At the DFT (LDA) level, TiRuPtZn (F-43m, no. 216) (remark: doubtful: it includes the strain energy of another functional's geometry) shows a ΔE$_f$ of -0.66 eV/atom.
According to PET-OMat-S+D3(BJ) (machine-learned potential), Li₄Rb₃KTe₄ (P1̄) has a transverse acoustic velocity v$_T$ in polycrystalline form of 1.796 km/s and a Θ$_D$ (elastic) of 190.7 K.
According to MACE-MPA-0 (machine-learned potential), Nb$_3$Sb$_2$ (R-3m, no. 166) has a second-order elastic constant C$_{11}$ of 172.2 GPa, a second-order elastic constant C$_{12}$ of 117.5 GPa, a second-order elastic constant C$_{13}$ of 96.77 GPa, a second-order elastic constant C$_{33}$ of 181.9 GPa and a second-order elastic constant C$_{44}$ of 9.53 GPa.
According to DFT-PBEsol, Fe$_3$Al$_2$Ge (P-3m1, no. 164) has a G$_{VRH}$ of 118.5 GPa, an E$_{Hill}$ of 298.0 GPa, a second-order elastic constant C$_{11}$ of 381.8 GPa, a second-order elastic constant C$_{12}$ of 128.9 GPa, a second-order elastic constant C$_{13}$ of 105.7 GPa and a second-order elastic constant C$_{33}$ of 395.7 GPa.
According to PBEsol+SOC, CsCl-type TaMo (fixed MoW cell) has a calculated energy gap of 0.00 eV.
According to MACE-MPA-0 (machine-learned potential), CdMg$_3$Se$_4$ (I-42m, no. 121) has a second-order elastic constant C$_{44}$ of 24.72 GPa, a Poisson's ratio from the Hill-averaged bulk and shear moduli of 0.332, a speed of sound (longitudinal, polycrystalline) of 4.281 km/s, a transverse acoustic velocity v$_T$ in polycrystalline form of 2.146 km/s and a Θ$_D$ (elastic) of 236.5 K.
According to DFT (LDA), Ni$_2$AuIn$_2$ (P3m1, no. 156) (at 8 GPa) has a DOS near E$_F$ (about ±0.2 eV) of 0.489 states/eV per atom.
At the DFT-PBEsol level, V$_4$TaIr$_5$ (P4/mmm, no. 123) shows a ΔE$_f$ of -0.52 eV/atom.
At the DFT-PBEsol level, MnFeGe (Pmmn) (+2.4% biaxial strain in the (001) plane) shows a DOS near E$_F$ (about ±0.2 eV) of 0.591 states/eV per atom, a spin polarization near the Fermi level of -44.00 %, a largest atomic spin magnetic moment of 2.803 Bohr magnetons, a magnetocrystalline anisotropy energy (positive for an easy axis) of -0.089 meV atom⁻¹, a magneto-crystalline anisotropy energy (MAE) per volume (positive values favour an easy axis) of -1.099 MJ/m³ and an orbital magnetic moment of the most magnetic element of 0.026 Bohr magnetons.
At the DFT-PBEsol level, Ir$_5$Ni$_3$ (I-4m2, no. 119) (biaxially strained by -2.4% in the (001) plane, cell otherwise fixed) shows a DOS near E$_F$ (about ±0.2 eV) of 1.443 states/eV per atom, an energy difference ΔE with respect to the unstrained lattice of 35.44 meV atom⁻¹ and an average in-plane stress (tensile positive) of -19.92 GPa.
According to DFT-PBEsol, Zn$_2$HfSiO$_6$ (R3, no. 146) has an average electron effective mass of 0.35 m₀.
According to DFT (r2SCAN), CdRhF6 (P-31c) has a magnetic moment per atom of 0.12 μB per atom.
According to DFT (LDA), Mn2W5 (C2/m) has a calculated energy gap of 0.00 eV.
According to DFT (LDA), Mn2CoSi (I4/mmm) has a magnetic moment per atom of 0.75 μB per atom.
At the DFT-PBEsol level, Cr$_2$TiVN$_4$ (Cm, no. 8) shows a magnetic moment per atom of 0.00 μB per atom.
According to r2SCAN+D3(BJ), VSn$_3$S$_8$ (P3m1, no. 156) (remark: doubtful) has a lattice constant c of 23.41 Å.
According to r2SCAN-L, SiNH$_6$F (R3m, no. 160) has a median of the optical transition energies of 10.32 eV.
At the hybrid DFT (HSE06) level, double perovskite Sr$_2$CrNbO$_6$ (collinear AFM, moments changing sign from one (001) plane to the next) shows a largest atomic spin magnetic moment of 2.784 Bohr magnetons.
According to OFR2, copper iron sulfide (I-4, no. 82) has a DOS near E$_F$ (about ±0.2 eV) of 0.172 states/eV per atom and a largest atomic spin magnetic moment of 3.003 Bohr magnetons. In experiments on CuFeS2 (chalcopyrite, I-42d), the ordered moment is 3.9 μB (for Fe).
According to DFT-PBEsol, PtNi$_6$Au (P4/mmm, no. 123) (-1.5% biaxial strain parallel to (001)) has a magnetic moment per atom of 0.48 μB per atom.
At the r2SCAN+D3(BJ) level, HfPtSSe3 (Cm) shows an average volume per atom of 22.5 Å³/atom.
At the MACE-MPA-0+D3(BJ) (machine-learned potential) level, C$_4$H$_4$Br$_2$HgN$_2$ (C2/c, no. 15) (remark: doubtful: it relaxed to a cell whose proportions differ from the given one's by over 8%) shows an average volume per atom of 15.6 Å³/atom. Measurements on it find a volume of 14.99 Å³/atom (293 K, diffraction).
At the GFN1-xTB (tight binding) level, InBi$_2$Se$_4$ (R-3m, no. 166) shows a lowest zone-center optical phonon frequency (negative if imaginary) of 24.68 1/cm.
According to DFT (r2SCAN), In$_2$Ga$_5$P$_5$Sb$_2$ (R3m, no. 160) has a theoretical density of 4.792 g/cm3, a mean nearest-neighbour distance of 2.435 Å, an a of 4.087 Å, a lattice constant c of 70.20 Å and a mean P-site bond distance (CN = 4) of 2.466 Å.
According to DFT (r2SCAN), KAuCl4 (P21/c) has an average electron effective mass of 0.92 m₀.
According to DFT-PBEsol, beta-silicon carbide (-1% biaxial strain parallel to (111)) (remark: without LO-TO splitting) has a top zone-centre optical mode of 810 1/cm. As measured, unstrained SiC (3C (zinc blende), F-43m) has a highest zone-centre phonon of 797.5 cm⁻¹ (292 K, FTIR reflectance).
At the DFT-PBEsol level, YTiVIr$_2$ (I-4m2, no. 119) shows a DOS near E$_F$ (about ±0.2 eV) of 0.750 states/eV per atom, a G$_{VRH}$ of 52.40 GPa, an E$_{Hill}$ of 142.7 GPa, a second-order elastic constant C$_{11}$ of 240.2 GPa, a second-order elastic constant C$_{12}$ of 129.1 GPa and a second-order elastic constant C$_{13}$ of 140.4 GPa.
According to DFT-PBEsol, BaCd$_2$P$_2$ (P-3m1, no. 164) (+1.5% biaxial strain parallel to (11-20)) (remark: without LO-TO splitting) has a top zone-centre optical mode of 251 1/cm. As measured, unstrained BaCd2P2 (P-3m1) has a highest zone-centre phonon of 262 cm⁻¹ (powder, Raman).
At the rev-vdW-DF2 level, C$_{18}$H$_{12}$P$_4$ (P-1, no. 2) (at 2 GPa) shows a harmonic average of the effective mass of holes over crystal directions of 0.762 m₀.
According to r2SCAN+rVV10+SOC, C$_{10}$F$_8$N$_2$ (P2$_1$/c, no. 14) (remark: doubtful) has a harmonic average of the effective mass of holes over crystal directions of 2.412 m₀.
According to DFT-PBEsol, ZrMnIrGe (F-43m, no. 216) has a bulk modulus B$_0$ of 218 GPa.
At the DFT-PBEsol level, YLuGe$_2$O$_7$ (C2, no. 5) shows an average electron effective mass of 0.42 m₀.